Calculations on Ta2Al3 [Cmcm] with PBEsol yield an enthalpy of formation of -0.15 eV per atom. In experiments on Ta2Al3 (phase not stated), the formation enthalpy is -94.6 kJ/mol, or -0.196 eV/atom (298 K, Knudsen effusion mass spectrometry). Calculations on InPbSb [P6_3mc] with PET-OMAD-S (machine-learned potential) yield a cell volume per atom of 30.6 Å³/atom. With HSE06+D3(BJ), we obtain for C4H8N10O8 [P-1] (remark: doubtful: the cell isn't fully relaxed) a cell volume per atom of 9.8 Å³/atom. In experiments on it, the volume is 9.79 Å³/atom (296 K, diffraction). With PBEsol, we obtain for CrNb4 [C2/m] a wavenumber of the lowest-lying optical phonon at the Brillouin zone centre (negative if imaginary) of 90.01 1/cm. Calculations on Pd3In2Sn3 [R-3m] (at 10 GPa) with r2SCAN yield a cell parameter a of 6.339 angstrom, a c of 12.86 angstrom, a mass per unit volume of 10.07 g/cm^3, a mean nearest-neighbor separation of 2.818 angstrom, a shortest In–neighbor distance in the first coordination shell of 2.818 angstrom and a distance from indium to the furthest atom in its first coordination sphere of 2.818 angstrom. Calculations on stannite Cu2HgSiTe4 [I-42m] ([100] axis strained uniaxially by +1%) with r2SCAN yield a calculated band-gap energy of 0.27 eV. With r2SCAN, we obtain for KMn2F7 [Cmmm] a cell parameter a of 6.107 angstrom, a lattice parameter b of 11.82 angstrom, a c of 3.796 angstrom, a mass per unit volume of 3.417 g/cm^3 and a mean nearest-neighbor separation of 1.965 angstrom. With r2SCAN, we obtain for Cd5Hg3Se6Te2 [R3m] (-1.5% uniaxial strain along [1-100]) (remark: doubtful: the k-mesh, or the interpolation on it, may be too coarse) a shortest Te–neighbor distance in the first coordination shell of 2.783 angstrom.